Calculations on an atomically thin sheet of Ga₆Te₂Se₃S with DFT-HSE06 (remark: doubtful: it includes the strain energy of another functional's geometry) yield an energy of mixing from Ga3TeSe2 and Ga3TeS2 as such sheets of 0.918 meV/atom.

Calculations on the (111) surface of Ir2P (space group Fm-3m) (16.1 Å film) with DFT-PBEsol yield a calculated band gap of 0.00 eV.

Calculations on a (110)-oriented surface of CsCl-type SiRu (space group Pm-3m) (t_film = 4.1 Å) with DFT-PBEsol yield a surface energy of 2.12 J/m2.

With DFT-PBE, we obtain for a (11-20)-oriented surface of rhombohedral ordered PbSe₀.₅Te₀.₅ (space group R-3m) (t_film = 9.0 Å) a mean distance to the nearest neighbour of 2.936 Å, a distance between the film's outermost nuclei of 7.152 Å and a shortest distance between two atoms of 2.881 Å.

Calculations on WTeMo2O12 (space group Cm) with DFT-PBE yield a mean electron mass of 0.59 m_e.

Calculations on a (11-20)-oriented surface of trigonal ordered W₀.₅Mo₀.₅N (space group P3m1) (t_film = 7.3 Å) with DFT-PBEsol yield a work function of 4.25 eV.

Calculations on a (010)-oriented surface of orthorhombic ordered Sn₀.₅Ge₀.₅O₂ (space group Cmmm) (t_film = 6.6 Å) with DFT-PBE (remark: doubtful: it includes the strain energy of another functional's geometry) yield a surface energy of 0.76 J/m2.

Calculations on Au substituting for Sn in a sheet of SnMgTiTe4 (1 in 4) with DFT-PBE yield a density of states within about 0.4 eV of the Fermi level of 0.552 states/eV per atom, a spin polarisation near the Fermi level of 17.25 %, a net spin moment of the cell of 0.968 μB and a largest spin moment on one atom of 0.292 μB.

Calculations on a (100)-oriented surface of orthorhombic aluminum gallium nitride AlGa₂N₃ (space group Imm2) (t_film = 4.7 Å) with DFT-PBE yield an ionization energy of 5.35 eV.

Calculations on a substitutional As impurity at the Se site (As_Se) in a sheet of ordered GeS₁.₅Se₀.₅ (on 1 of 6 sublattice sites) with DFT-PBEsol yield a calculated gap between filled and empty levels of 0.000 eV.

Calculations on B2 PdAl with DFT-r2SCAN yield a density of states within about 0.2 eV of the Fermi level of 0.299 states/eV per atom and a mean Fermi velocity of 11.00 10⁵ m/s.

Measurements on LiInO2 (I41/amd) find a band gap of 4.0 eV (tetragonal, powder, UV-vis diffuse reflectance). With DFT-PBE, we obtain for tetragonal LiInO₂ (lithium indium oxide) (space group I4₁/amd) a calculated widest gap near the Fermi level of 1.786 eV and a calculated gap between filled and empty levels of 1.786 eV.

Calculations on a slab model of the (11-20) surface of BeSiP₂ (thickness t ≈ 11 Å (ordered-cell indices), As substitution at the outermost P sites) with HSE03 yield a calculated smallest direct gap of 1.391 eV.

With vdW-DF-C09, we obtain for the (11-20) surface of Y2In (space group P63/mmc) (8.0 Å film) a surface energy of 1.28 J/m2.

Calculations on neutral Ni on the Fe site (Ni_Fe) in tetragonal FePdNi₂ intermetallic (space group P4/mmm) (32-atom supercell) with DFT-r2SCAN yield a density of states within about 0.4 eV of the Fermi level of 0.719 states/eV per atom, a spin polarisation near the Fermi level of -62.25 %, a net spin moment of the cell of 38.08 μB and a largest spin moment on one atom of 3.301 μB.

Calculations on a neutral C vacancy (site 2 of 3) in Sn2Si4C3Ge3 (space group P3m1) (36-atom cell) with DFT-PBEsol yield a largest shift of a host atom of 0.809 Å.

Calculations on a substitutional Ag impurity at the Cd site (Ag_Cd) in rhombohedral CdSiN₂ (space group R3m) (on 1 of 7 sublattice sites) with DFT-PBE yield a lattice constant a of 3.129 Å, a lattice constant c of 17.51 Å, a mean distance from the doped site to its 4 nearest neighbours of 2.235 Å and a change in volume per atom of -1.432 %.

With optB88-vdW, we obtain for the (010) surface of orthorhombic CsPbBr3 (space group Pnma) (9.1 Å film) an electron affinity of 2.61 eV.

Measurements on bulk InSe (layered) find a smallest direct gap of 1.42 eV (optical). With HSE06@PBE, we obtain for an atomically thin sheet of monoclinic indium monoselenide (layer count 1) a calculated smallest direct gap of 2.677 eV.

With DFT-PBE, we obtain for a substitutional N impurity at the O site (N_O) in rhombohedral HfZrCO (space group R3m) (on 1 of 7 sublattice sites) a density of states within about 0.4 eV of the Fermi level of 0.278 states/eV per atom.

Calculations on tetragonal TiNbRu₄Al₂ intermetallic (space group P4/mmm) with r²SCAN+rVV10 yield a density of states within about 0.4 eV of the Fermi level of 0.612 states/eV per atom.

Calculations on neutral Y on the Sc site (Y_Sc) (site 1 of 3) in monoclinic yttrium scandium nitride YScN₂ (space group Cm) (36-atom supercell, referenced to the pure elements) with DFT-PBEsol yield a defect formation energy of 0.48 eV.

With DFT-PBE, we obtain for a (110)-oriented surface of tetragonal CsTlClI (space group P4mm) (t_film = 3.5 Å) a calculated band gap of 2.89 eV.

Calculations on a (100)-oriented surface of orthorhombic lithium vanadium aluminum oxide Li₂VAlO₄ (space group Pmmn) (t_film = 10.1 Å) with CHGNet 0.3.0 (machine-learned potential) yield a surface energy of 0.40 J/m2.